Simulation summary

When TaMo in Cmmm is calculated with r2SCAN, intrinsic part, bands filled at 300 K, the σSH (r2SCAN, spin ∥ spin current) is 83 ħ/e S/cm and the σSH (r2SCAN) is -495 ħ/e S/cm.
We ran r2SCAN+rVV10 on double perovskite Sr₂ZnMoO₆ in I4/m and found that its V/N is 12 A^3/atom. In the lab, Sr2ZnMoO6 (I4/m) shows a volume of 12.46 Å³/atom (diffraction).